Calculated properties

LiAgVO3(OH) (P21) / optB88-vdW / calculated lowest direct bandgap 2.09 eV
NaNdO2 (I4_1/amd, tetragonal) / hybrid DFT (HSE06) (remark: 4f levels left out) / calculated lowest direct bandgap 4.97 eV
RbSmS2 (R-3m) / hybrid DFT (HSE06) (remark: 4f levels left out) / calculated lowest direct bandgap 3.76 eV / calculated Eg^SOC 3.12 eV
wolframite-type FeWO4 / hybrid DFT (HSE06) / calculated lowest direct bandgap 2.06 eV
Rb4AsBr3 (P2_1, monoclinic) / hybrid DFT (HSE06) / calculated lowest direct bandgap 1.34 eV
BeSi2C3 (P6_3/mmc, hexagonal) / DFT (r2SCAN) / calculated lowest direct bandgap 1.40 eV
Cs2BaSn2O6 (I4/mmm, tetragonal) / DFT (r2SCAN) / calculated lowest direct bandgap 1.08 eV
Li2CdSnS4 (Pmn2_1, orthorhombic) / hybrid DFT (HSE06) / calculated lowest direct bandgap 3.07 eV / calculated Eg^SOC 3.05 eV; vs experiment: band gap = 3.26 eV (powder, diffuse reflectance), band gap = 3.26 eV (orthorhombic)
InBH4 (P4_2/nmc, tetragonal) / DFT (r2SCAN) / calculated lowest direct bandgap 2.95 eV
calcium ferrite-type CaAl2O4 (Pnma, orthorhombic) / hybrid DFT (HSE06) / calculated lowest direct bandgap 6.76 eV
KAgIn2S4 (I-4, tetragonal) / r2SCAN+rVV10 / calculated lowest direct bandgap 1.33 eV
ZB GaAs / hybrid DFT (HSE06) / calculated lowest direct bandgap 1.28 eV / calculated Eg^SOC 1.17 eV / theoretical density 5.24 g/cm^3 / formation energy with respect to competing phases -451 meV atom⁻¹; vs experiment: band gap = 1.43 eV (sphalerite, at Γ), band gap = 1.4 eV (zincblende), density = 5.3169 g/cm³ (single crystal, 298 K)
Ca15Rh(O2)16 (C2, monoclinic) / hybrid DFT (HSE06) / calculated lowest direct bandgap 2.64 eV
CsRbBa2Hf2Ta2O12 (Cmcm) / hybrid DFT (HSE06) / calculated lowest direct bandgap 3.43 eV
ε-In2S3 / DFT-PBEsol / calculated lowest direct bandgap 0.68 eV; vs experiment: In2S3 (β, I41/amd): smallest direct gap = 2.0 eV (300 K, optical)
TlGdSe2 (P6_3/mmc, hexagonal) / hybrid DFT (HSE06) / calculated lowest direct bandgap 2.01 eV / calculated Eg^SOC 1.68 eV
orpiment (As2S3) / r2SCAN+rVV10 / calculated lowest direct bandgap 2.35 eV; vs experiment: As2S3 (phase not stated): smallest direct gap = 2.9 eV (single crystal, 10 K, strong direct-transition edge, optical absorption)
SrBiO2Cl (Cmcm, orthorhombic) / hybrid DFT (HSE06) / calculated lowest direct bandgap 4.65 eV; vs experiment: band gap = 3.5 eV (powder)
AgBr (Cmcm, orthorhombic) / hybrid DFT (HSE06) / calculated lowest direct bandgap 2.71 eV; vs experiment: AgBr (phase not stated): smallest direct gap = 4.44 eV (4.2 K, exciton peak plus binding energy, optical absorption)
K2PtSb2 (Cmcm) / hybrid DFT (HSE06) / calculated lowest direct bandgap 0.90 eV
pyrochlore Ca2Sb2O7 / r2SCAN+U / calculated lowest direct bandgap 0.56 eV
Bi2MgO4 (P4_2/mbc, tetragonal) / hybrid DFT (HSE06) / calculated lowest direct bandgap 3.49 eV / calculated Eg^SOC 3.35 eV / theoretical density 7.39 g/cm^3 / formation energy with respect to competing phases 8 meV atom⁻¹
La4Mg3W3O18 (P-1, triclinic) / hybrid DFT (HSE06) / calculated lowest direct bandgap 4.41 eV / calculated Eg^SOC 4.37 eV / theoretical density 6.71 g/cm^3 / formation energy with respect to competing phases 33 meV atom⁻¹
Na2Mo3Te4 (P-1, triclinic) / hybrid DFT (HSE06) / calculated lowest direct bandgap 1.37 eV / calculated Eg^SOC 1.24 eV